According to r2SCAN, SnGe3 (P3m1) ((0001)-plane biaxial strain: +1.6%) has a density of electronic states g(E) within roughly 0.2 eV on either side of the Fermi level of 0.049 states/eV per atom.

According to LDA, TiVO4 (I-4m2) (at 16 GPa) has a density of electronic states g(E) within roughly 0.2 eV on either side of the Fermi level of 0.452 states/eV per atom, a spin polarization around the Fermi energy of 62.61 % and a maximum local spin moment of 0.632 μB.

At the LDA level, A15 Mo3Ir ((110)-plane biaxial strain: +0.75%) shows a density of electronic states g(E) within roughly 0.2 eV on either side of the Fermi level of 1.232 states/eV per atom.

At the PBE level, PdNiAs (P-62m) shows a density of electronic states g(E) within roughly 0.2 eV on either side of the Fermi level of 0.681 states/eV per atom.

In experiments on SrRuO3 (Pnma), the ordered moment is 1.4 μB (for Ru, at a low temperature, by neutron diffraction, on a powder). According to LDA, tetragonal SrRuO3 (I4/mcm) (+2% [110] uniaxial strain) has a density of electronic states g(E) within roughly 0.2 eV on either side of the Fermi level of 0.717 states/eV per atom, a spin polarization around the Fermi energy of -14.63 % and a maximum local spin moment of 0.920 μB.

At the PBEsol level, Ta2NbC3 (P-6) (using the Ta2NbN3 cell parameters) shows a density of electronic states g(E) within roughly 0.2 eV on either side of the Fermi level of 0.694 states/eV per atom.

At the PBE level, MnRh6Co (P-6m2) (-2.4% [1-100] uniaxial strain) shows a density of electronic states g(E) within roughly 0.2 eV on either side of the Fermi level of 1.406 states/eV per atom, a spin polarization around the Fermi energy of -21.12 %, a maximum local spin moment of 2.991 μB, a strain energy of 7.907 meV per atom and a uniaxial stress (tension positive) of -7.771 GPa.

At the r2SCAN level, WFe2Al (Fm-3m) (remark: not the ground state) shows a density of electronic states g(E) within roughly 0.2 eV on either side of the Fermi level of 0.698 states/eV per atom, an average Fermi velocity of 1.955 10⁵ m/s, a spin polarization around the Fermi energy of 92.85 %, an elastic tensor component C11 of 250.3 GPa, an elastic tensor component C12 of 257.6 GPa and an elastic tensor component C44 of 144.4 GPa.

At the vdW-DF-cx level, dhcp Au (+1.5% [0001] uniaxial strain) (remark: doubtful: the k-mesh, or the interpolation on it, may be too coarse) shows a density of electronic states g(E) within roughly 0.2 eV on either side of the Fermi level of 0.292 states/eV per atom.

According to PBE, Sr2TiTaO6 (P4/mmm) has a density of electronic states g(E) within roughly 0.2 eV on either side of the Fermi level of 0.226 states/eV per atom.

According to PBE, VNbCN (P3m1) has a density of electronic states g(E) within roughly 0.2 eV on either side of the Fermi level of 0.531 states/eV per atom, an average Fermi velocity of 3.524 10⁵ m/s, an isotropically averaged Drude plasma energy of 4.360 eV, an ωp (basal plane) of 4.360 eV, a c-axis Drude plasma frequency of 4.362 eV and a ρ × λ (directional average) of 10.08 10⁻¹⁶ Ω m².

At the LDA level, RuPdNi2Ge4 (Pm) ((001)-plane biaxial strain: -1.5%) shows a density of electronic states g(E) within roughly 0.2 eV on either side of the Fermi level of 0.301 states/eV per atom.

According to rev-vdW-DF2, TiMoTe4 (P-6m2) (+4.5% shear strain between [11-20] and [0001]) has a density of electronic states g(E) within roughly 0.2 eV on either side of the Fermi level of 0.325 states/eV per atom.

According to PBE, omega-Nb has a density of electronic states g(E) within roughly 0.2 eV on either side of the Fermi level of 1.002 states/eV per atom, an average Fermi velocity of 4.496 10⁵ m/s, an elastic tensor component C11 of 252.4 GPa, an elastic tensor component C12 of 131.8 GPa, an elastic tensor component C13 of 91.13 GPa and an elastic tensor component C33 of 356.1 GPa.

At the PBEsol level, W4N3 (I4/mmm) shows a density of electronic states g(E) within roughly 0.2 eV on either side of the Fermi level of 0.716 states/eV per atom.

At the PBE level, BaPbV2Se6 (P-6m2) (at 2 GPa) shows a density of electronic states g(E) within roughly 0.2 eV on either side of the Fermi level of 0.803 states/eV per atom, a spin polarization around the Fermi energy of 74.43 % and a maximum local spin moment of 1.004 μB.

According to PBE, Pb2HfNbO6 (P4/mmm) (-1% [100] uniaxial strain) has a density of electronic states g(E) within roughly 0.2 eV on either side of the Fermi level of 0.381 states/eV per atom, a strain energy of 1.155 meV per atom and a uniaxial stress (tension positive) of -2.921 GPa.

At the PW91+SOC level, SnSi3CGe3 (Amm2) (-1% [010] uniaxial strain) shows a density of electronic states g(E) within roughly 0.2 eV on either side of the Fermi level of 0.240 states/eV per atom.

In the lab, unstrained Fe0.5Ni0.5 (alloy, Fm-3m) shows an ordered moment of 2.6 μB (for Fe, neutron diffraction and magnetometry). At the revTPSS level, FeNi (Pm-3m) (using the FePd cell parameters) shows a density of electronic states g(E) within roughly 0.2 eV on either side of the Fermi level of 1.624 states/eV per atom, a spin polarization around the Fermi energy of -78.11 % and a maximum local spin moment of 3.086 μB.

According to r²SCAN+D3(BJ), NbHfS3Te (P3m1) (at 0.5 GPa) has a density of electronic states g(E) within roughly 0.2 eV on either side of the Fermi level of 0.543 states/eV per atom.

According to LAK, gamma-TiCu (P4/nmm) (+1.5% biaxial strain in the (110) plane) has a density of electronic states g(E) within roughly 0.2 eV on either side of the Fermi level of 0.549 states/eV per atom and an average Fermi velocity of 3.919 10⁵ m/s.

At the PBEsol level, Mg5In (R32) (remark: doubtful) shows a density of electronic states g(E) within roughly 0.2 eV on either side of the Fermi level of 0.429 states/eV per atom.

At the r²SCAN+D3(BJ) level, TaWS2Te2 (Cm) (+1% [010] uniaxial strain) shows a density of electronic states g(E) within roughly 0.2 eV on either side of the Fermi level of 0.549 states/eV per atom, a strain energy of 1.008 meV per atom and a uniaxial stress (tension positive) of 1.594 GPa.

At the PBEsol level, NaCl-type ScAs shows a density of electronic states g(E) within roughly 0.2 eV on either side of the Fermi level of 0.139 states/eV per atom.

According to PBE, IrMn3N (Pm-3m) (remark: doubtful) has a density of electronic states g(E) within roughly 0.2 eV on either side of the Fermi level of 1.330 states/eV per atom.

At the LDA level, Fe2Co2Ni (I4mm) (remark: doubtful) shows a density of electronic states g(E) within roughly 0.2 eV on either side of the Fermi level of 1.525 states/eV per atom.

At the LDA level, SrFe2SnO6 (P4/mmm) (at 8 GPa) shows a density of electronic states g(E) within roughly 0.2 eV on either side of the Fermi level of 0.468 states/eV per atom, a spin polarization around the Fermi energy of -18.18 % and a maximum local spin moment of 1.955 μB.

At the TPSS level, ZrSi3C2Ge2 (P3m1) shows a density of electronic states g(E) within roughly 0.2 eV on either side of the Fermi level of 0.294 states/eV per atom.

According to PBEsol, TiWC (P3m1) has a density of electronic states g(E) within roughly 0.2 eV on either side of the Fermi level of 0.360 states/eV per atom and an average Fermi velocity of 2.158 10⁵ m/s.

At the PBE level, RuCoPdSi6 (I4mm) (+3.6% biaxial strain in the (110) plane) shows a density of electronic states g(E) within roughly 0.2 eV on either side of the Fermi level of 0.425 states/eV per atom, a strain energy of 18.25 meV per atom and an average in-plane stress (tensile positive) of 5.938 GPa.

According to PBEsol, La3Al (Pm-3m) (remark: doubtful) has a density of electronic states g(E) within roughly 0.2 eV on either side of the Fermi level of 1.232 states/eV per atom and an average Fermi velocity of 3.149 10⁵ m/s.

According to PBE, HfZr2Nb2N5 (I4mm) (at 5 GPa) has a density of electronic states g(E) within roughly 0.2 eV on either side of the Fermi level of 0.339 states/eV per atom.